Computed values

InGaB₂N₄ (space group #121), -0.8% uniaxial strain along [001] by r²SCAN => cell volume per atom 9.2 Å3/atom
AlCoRhNi (space group #47) by GGA-PBEsol => magnetization M 0.51 μB per atom
CrSn₄ (space group #229), on the lattice of CrAl4 by r²SCAN => lowest zone-center optical phonon frequency (negative if imaginary) -69.46 cm⁻¹
CaMnCoP₂ (space group #119) by GGA-PBEsol => cell volume per atom 14.0 Å3/atom
RhIn₂ (space group #36), +1.5% uniaxial strain along [001] by MS-B86bl => electronic density of states near the Fermi level (within about 0.2 eV) 0.383 states/eV per atom
hexagonal diamond Si (space group P63/mmc) by GFN1-xTB (tight binding) (remark: without LO-TO splitting) => highest optical phonon frequency at Γ 439 cm⁻¹ [measured: highest zone-centre phonon = 516 cm⁻¹ (4-layer polytype, powder, Raman at room temperature)]
Mg2Y3Sc (space group P4/mmm), +3% uniaxial strain along [100], other dimensions held by PET-OMAD-S (machine-learned potential) => strain-induced change in total energy 4.169 meV/atom, tension-positive uniaxial stress 1.590 GPa
4H-ZnS (space group P63mc) by HSE => calculated Eg (direct) 3.325 eV [measured: band gap = 3.85 eV (4H)]
ordered Ga₀.₅Al₀.₅O (space group #166), -1.2% uniaxial strain along [1-100] by PET-MAD-S 1.6 (machine-learned potential) => strain-induced change in total energy 1.527 meV/atom, tension-positive uniaxial stress -4.108 GPa
CsBeBr3 (space group Cmc21) by PET-OMAD-S (machine-learned potential) => maximum zone-centre phonon frequency ω_max of the modelled cell 543.4 cm⁻¹
Li₂CdSiSe₄ (space group #82) by PET-OMat-S (machine-learned potential) => lowest zone-center optical phonon frequency (negative if imaginary) 59.96 cm⁻¹
Ag3As (space group Pm-3m) by WC => formation energy per atom 0.43 eV/atom
Pb₃ZnSTe₂Se (space group #6), -2.4% uniaxial strain along [001] by TASK => calculated Eg 1.67 eV
TaNbBi₂O₁₀ (space group #38) by HSE => cell volume per atom 18.0 Å3/atom
PbZn4Se3Te2 (space group R3m) by GGA-PBEsol => formation energy per atom -0.45 eV/atom
Cd₂OTe (space group #156), at 1 GPa by GGA-PBEsol (remark: without LO-TO splitting) => highest optical phonon frequency at Γ 416 cm⁻¹
K₃Cu₃P₂ (space group #166), at 4 GPa by HSE => calculated Eg 2.01 eV
Bi₃InS₆ (space group #160) by N12 => electron band mass 0.24 m_e
Cu₂HgSiSeTe₃ (space group #8), -1.2% uniaxial strain along [100] by PET-OMAD-S (machine-learned potential) (remark: without LO-TO splitting) => highest optical phonon frequency at Γ 366 cm⁻¹
Be₂Au (space group #227) by HSE => electronic density of states near the Fermi level (within about 0.2 eV) 0.111 states/eV per atom
Na2ThBr2I4 (space group C2/m) by DD-r²SCANH+SOC => calculated Eg 5.50 eV
rutile tin dioxide, +0.8% uniaxial strain along [110] by AM05 => lowest zone-center optical phonon frequency (negative if imaginary) 114.2 cm⁻¹
SrPtZn₂ (space group #166) by GGA-PBEsol => electronic density of states near the Fermi level (within about 0.2 eV) 0.473 states/eV per atom, average electron speed at the Fermi level 5.991 10⁵ m/s, G_VRH 22.45 GPa, Young's modulus (Voigt–Reuss–Hill average) 60.43 GPa, elastic stiffness c11 152.2 GPa, elastic stiffness c12 77.54 GPa
scandium monogermanide (ScGe) (space group #63), +1.6% biaxial strain in the (001) plane by r²SCAN => distance from scandium to the furthest atom in its first coordination sphere 3.085 Å, strain perpendicular to the (001) plane -0.896 %